DFT results

Calculations on the (100) surface of K2SbBr5 (C2) (11.8 Å film) with HISS yield a conduction band minimum below the vacuum level of 3.5 eV.
Calculations on the (100) surface of SrGaN (P4/nmm) (9.4 Å film) with r²SCAN yield a specific surface energy of 1.0 J m⁻².
With r²SCAN, we obtain for a (110) slab of Ag2 As2 Si1 (I-42d) (9.6 Å thick film) a calculated VBM–CBM gap of 1.2 eV.
With HSE06, we obtain for Al1 Ga4 In1 P6 (Pmm2) a calculated largest spacing between adjacent energy levels near the Fermi level of 2.196 eV and a calculated occupied-unoccupied gap of 2.196 eV.
With r²SCAN, we obtain for a V_H⁰ center in Cs2 H2 Pd1 (Pnnm) (cell size N_atoms = 30) a calculated largest spacing between adjacent energy levels near the Fermi level of 0.957 eV and a calculated occupied-unoccupied gap of 0.957 eV.
Calculations on Sc5SiTe4 (I4/m) with GGA-PBEsol yield an average DOS within approximately ±0.2 eV of the Fermi level of 0.594 states/eV per atom, an isotropic shear modulus μ (Hill approximation) of 37.79 GPa, an aggregate Young's modulus Y (VRH) of 95.99 GPa, a C11 of 136.1 GPa, a C12 of 41.44 GPa and a C13 of 23.47 GPa.
Calculations on MnTiVS4 (Cm) with HSE06 (remark: doubtful: it includes the strain energy of another functional's geometry) yield a formation energy from the elements of -1.1 eV per atom.
Calculations on a (10-10) film of Nb2IrAl3 (about 9 Å thick (on the ordered crystal's own axes), with Ga for the outermost Al) with GGA-PBEsol yield an average nearest-neighbour interatomic distance of 2.597 Å, a distance between the outermost atomic planes of 7.718 Å and a substituent–host NN distance in the slab of 2.513 Å.
Calculations on a Cuᵢ⁰ center in Au1 C2 Rb1 (P4/mmm) (cell size N_atoms = 32) with HSE06 yield a calculated largest spacing between adjacent energy levels near the Fermi level of 2.438 eV and a calculated occupied-unoccupied gap of 0.000 eV.
Calculations on I6 In2 Rb1 Y1 (R3) with LDA yield a formation energy from the elements of -1.3 eV per atom.
Calculations on Ti4 W1 (P2₁/m) with r²SCAN yield an a-axis length of 5.213 Å, a lattice parameter b of 4.603 Å, a c-axis length of 7.148 Å, a density of 7.411 g/cm^3, an average nearest-neighbour interatomic distance of 2.625 Å and an interaxial angle β in the conventional cell of 101.3 °.
Calculations on a neutral W-on-Te antisite (site 3 of 4) in Nb2WSe2Te4 (P3m1) (36-atom cell) with vdW-DF-cx yield an average DOS within approximately ±0.4 eV of the Fermi level of 0.504 states/eV per atom.
Calculations on a (001) slab of Ni1 Pt2 (I4/mmm) (11.0 Å thick film) with HSEsol yield an average DOS within approximately ±0.2 eV of the Fermi level of 0.389 states/eV per atom, a spin polarization near the Fermi level of -23.28 % and a highest spin magnetic moment among all atomic sites of 1.330 μB.
With HSE06, we obtain for a V_Al⁰ center (site 3 of 4) in Al4 As3 P1 (Pm) (cell size N_atoms = 32) a calculated largest spacing between adjacent energy levels near the Fermi level of 1.352 eV, a calculated occupied-unoccupied gap of 0.498 eV, a total magnetic moment per cell of 3 μB and a highest spin magnetic moment among all atomic sites of 0.297 μB.
Calculations on a (010) slab of Ag1 Bi2 Cl1 Se3 (P2₁/m) (6.1 Å thick film) with LDA yield a conduction band minimum below the vacuum level of 4.4 eV.
Calculations on Ge4 S1 Se1 Sn4 Te6 (Cm) with r2SCAN+rVV10 yield a density of 5.940 g/cm^3, an average nearest-neighbour interatomic distance of 2.689 Å, an a-axis length of 9.391 Å, a lattice parameter b of 8.337 Å, a c-axis length of 12.54 Å and an interaxial angle β in the conventional cell of 110.8 °.
Calculations on a Ge_Sn center (site 2 of 2) in Pt1 S3 Se3 Sn2 (P3m1) (1 of 8 replaced) with optPBE-vdW yield a substitutional energy of 0.7 eV.
With r²SCAN, we obtain for a (10-10) slab of Cu4 Ge2 Ti3 (P-62m) (21.2 Å thick film) a specific surface energy of 2.0 J m⁻².
Calculations on a (010) slab of Hg2 Mg1 Te3 (Cc) (20.6 Å thick film) with PBEsol+D3(BJ) yield a conduction band minimum below the vacuum level of 4.3 eV.
Calculations on HfZr2PtAuNiAl3 (Imm2) with r²SCAN yield an average distance d_avg from Au to the 9 nearest atoms of 2.793 Å.
Calculations on a free-standing 2D crystal of I2 Sr1 (R-3m) (number of layers: 2) with rVV10 yield an electron effective mass m* of 0.58 m_0.
With r²SCAN, we obtain for Ga1 In4 Se2 Te3 (R-3m) (remark: doubtful) an average DOS within approximately ±0.2 eV of the Fermi level of 0.448 states/eV per atom.
With LDA, we obtain for a (010) slab of Au1 Li1 P2 (C2/m) (4.8 Å thick film) (remark: doubtful: it includes the strain energy of another functional's geometry) a specific surface energy of 0.6 J m⁻².
Calculations on Br4 Cl2 Ni1 Rb2 (I4/mmm) with MACE-MPA-0 (machine-learned potential) (remark: without LO-TO splitting) yield a top zone-centre optical mode of 323 cm^-1.
With OFR2, we obtain for a neutral Zr vacancy in HfZrBi (I4mm) (27-atom cell) an average DOS within approximately ±0.4 eV of the Fermi level of 0.682 states/eV per atom.
Calculations on As1 Ba1 O6 Sb1 (P312) with BEEF-vdW (remark: doubtful: it includes the strain energy of another functional's geometry) yield a formation energy from the elements of -1.8 eV per atom.
Calculations on Ag3Sn (Cmcm) with GGA-PBEsol yield a mean atomic volume of 19 A^3/atom. Measurements on Ag3Sn (Pmmn) find a volume of 18.49 Å³/atom (diffraction).
With r²SCAN, we obtain for Ni substituting for Pt (next to 4 Mo and 8 Pt) in MoPt3 (Pmmm) (4.17% Ni) an average DOS within approximately ±0.4 eV of the Fermi level of 0.757 states/eV per atom.
Calculations on the (110) surface of RuSn (Pm-3m) (9.0 Å film) with r²SCAN yield a specific surface energy of 1.1 J m⁻².
Calculations on vanadium replacing Mo in Cr1 Mo1 Nb1 Ta1 (F-43m) (1 of 8 replaced) with r²SCAN yield an average DOS within approximately ±0.4 eV of the Fermi level of 0.971 states/eV per atom.
With rVV10, we obtain for a Sb_Te⁰ center (site 1 of 3) in Sb2 Se1 Te2 (P-1) (30-atom supercell, elemental reference states) a defect formation energy of 0.8 eV.
Calculations on a (110) slab of Cu1 Mg1 Ni1 Sc1 (F-43m) (6.6 Å thick film) with HSE06 yield an E_vac − EF of 3.6 eV.